Calculated properties

cuprite (dicopper oxide) was studied in LDA, where its calculated minimum direct band gap equals 0.686 eV. Measurements on it find a band gap of 2.0 eV (0 K). Within PBEsol, orthorhombic Ba2Ir2RhAuB4 (C222, No. 21) is found to have a Debye temperature derived from elastic moduli of 323.8 K. hexagonal SrCaNI (P6_3mc, No. 186) was studied in r2SCAN, where its effective mass of electrons equals 0.68 m_0. Within r2SCAN+rVV10, tetragonal Sr2AlO3H (I4mm, No. 107) (under biaxial strain of +3% in the (110) plane, other dimensions fixed) is found to have a calculated energy band gap of 4.2 eV. rhombohedral Hf2PtNiGe2 (R3m, No. 160) was studied in CAM-B3LYP, where its calculated minimum direct band gap equals 4.288 eV, its modulus of rigidity (Hill average) equals 84.38 GPa, its VRH-averaged elastic modulus E equals 216.1 GPa, its C11 equals 281.6 GPa, its C12 equals 111.1 GPa and its C13 equals 97.60 GPa. Within AM05, tetragonal Mg4AuGa (I422, No. 97) is found to have a formation energy from the elements of -0.3 eV/atom. orthorhombic TiIr (Cmmm, No. 65) was studied in HISS, where its average volume per atom equals 15 Å3/atom. In experiments on TiIr (P4/mmm), the volume is 15.21 Å³/atom (diffraction). orthorhombic ordered Ga0.5Al0.5P0.25As0.75 (Fmm2, No. 42) (under biaxial strain of +1.5% in the (001) plane, other dimensions fixed) was studied in PET-OMat-S (machine-learned potential), where its strain-induced change in total energy equals 4.836 meV/atom and its average in-plane stress (tensile positive) equals 2.164 GPa. Within HISS+SOC, tetragonal Rb2Ca2SbBi (P4mm, No. 99) (uniaxial strain ∥ [100]: +3%) is found to have a calculated energy band gap of 1.5 eV. rhombohedral Ba2Rh2Zn (R-3m, No. 166) (-0.8% biaxial strain parallel to (0001)) was studied in r2SCAN (remark: without LO-TO splitting), where its highest-frequency Γ mode without LO–TO splitting equals 218 1/cm. Within CAM-B3LYP, cubic AlB3N4 (P-43m, No. 215) (uniaxial strain ∥ [111]: +3%) is found to have a calculated minimum direct band gap of 8.262 eV. rhombohedral RbBrF2 (R-3m, No. 166) (-1.5% biaxial strain parallel to (0001)) was studied in vdW-DF3-opt1 (remark: without LO-TO splitting), where its highest-frequency Γ mode without LO–TO splitting equals 453 1/cm.